DFT-r2SCAN predicts that AlPO4 (P2_1/c, No. 14) has a volume of 14.1 Å³ per atom. When AlPO4 (P3121) is measured, the volume is 12.89 Å³/atom (diffraction).
DFT-HSE06 predicts that BiMnO3 (C2/c) has a volume of 12.3 Å³ per atom.